K3Er2SbTe6 (C2/m, monoclinic)
functional: r2SCAN+rVV10
atomic volume: 35 A^3/atom

In2SiTe6 (C2/c)
functional: r2SCAN+rVV10
atomic volume: 37 A^3/atom

Mg2InNpO6 (R3, rhombohedral)
functional: r²SCAN
atomic volume: 12 A^3/atom

MgZn4Ga5 (C2/m, monoclinic)
functional: r²SCAN
atomic volume: 18 A^3/atom

CaLa5Ir4 (C2/m, monoclinic)
functional: r²SCAN
atomic volume: 27 A^3/atom

ZrTa2 (P6_3/mmc, hexagonal)
functional: r²SCAN
atomic volume: 20 A^3/atom

LaMgRu (Cmce, orthorhombic)
functional: r²SCAN
atomic volume: 24 A^3/atom

FrSb(AsO4)2 (P-3, trigonal)
functional: r²SCAN
atomic volume: 17 A^3/atom

CuReBr6 (C2/m)
functional: r2SCAN+rVV10
atomic volume: 27 A^3/atom

Ba2NiCl6 (P2_1/c, monoclinic)
functional: r2SCAN+U+rVV10
atomic volume: 26 A^3/atom

TlNiAlF6 (P312, trigonal)
functional: r2SCAN+U
atomic volume: 15 A^3/atom

Na2BaMg(PO4)2 (P-3m1)
functional: r²SCAN
atomic volume: 12 A^3/atom
experiment: Na2BaMg(PO4)2 (P-3): volume = 12.17 Å³/atom (diffraction)